Simulation summary

roquesite (copper indium sulfide), at 1.5 GPa by DFT (r2SCAN) => calculated minimum direct band gap 0.444 eV; vs observed: CuInS2 (I-42d) at ambient pressure: band gap 1.56 eV (powder, optical transmission)
rhombohedral Bi2SbGaS6 (R3m) by PBEsol+D3(BJ) => calculated minimum direct band gap 0.639 eV
tetragonal Bi4RuBr2 (I4/m) by HSE06+D3(BJ) (remark: doubtful: the cell's symmetry or starting geometry may have kept it from a lower structure) => calculated minimum direct band gap 1.204 eV
orthorhombic dinitrogen monoxide (Pnma) by GLLB-SC => calculated minimum direct band gap 9.062 eV
BaMgAg2As2O8 (P-3), on the lattice of BaMgAg2V2O8 by hybrid DFT (HSE06) => calculated minimum direct band gap 4.024 eV
tetragonal antimony tritelluride (I41md), on the lattice of In2Te3 by PBEsol+D3 (remark: doubtful: the gap is so narrow that the bands may be crossed or inverted) => calculated minimum direct band gap 0.350 eV
Sc6AlN7 (I4/mmm), at 1.5 GPa by hybrid DFT (HSE06) => calculated minimum direct band gap 0.981 eV
trigonal RaSb2O6 (P-31m), -1.5% biaxial strain in the (0001) plane by SCAN0 => calculated minimum direct band gap 6.062 eV
monoclinic CdAg2SiS3Te (Cm), +0.8% biaxial strain in the (001) plane by HSE03 => calculated minimum direct band gap 1.517 eV
monoclinic ZrMg2GeN4 (P2/m), on the lattice of Mg2ZrSnN4 by hybrid DFT (HSE06) => calculated minimum direct band gap 1.220 eV
triclinic C4H12F4O2Te2Pb2 (P-1), at 4.5 GPa by LC-ωPBE => calculated minimum direct band gap 9.426 eV
orthorhombic LiSb3O4Cl2 (Amm2) by DFT (PBEsol) => calculated minimum direct band gap 2.492 eV
BeCN2 (I-42d), +1.5% biaxial strain in the (001) plane, other dimensions held by hybrid DFT (HSE06) => calculated minimum direct band gap 5.954 eV, hole effective mass mh* harmonically averaged over directions 1.737 m0, strain energy per atom 2.163 meV atom⁻¹, ⟨σ∥⟩ (tension positive) 2.555 GPa
SiO2 (P6222), +1.6% uniaxial strain along [0001] by HSE06@PBE => calculated minimum direct band gap 7.645 eV; vs observed: unstrained SiO2 (P42/mnm): optical gap 8.75 eV (single crystal, 290 K, optical absorption threshold)
hexagonal ZnCaOTe (P63mc) by TM => calculated minimum direct band gap 1.736 eV
monoclinic Ge6Se5Te (C2/m) by hybrid DFT (HSE06) => calculated minimum direct band gap 0.317 eV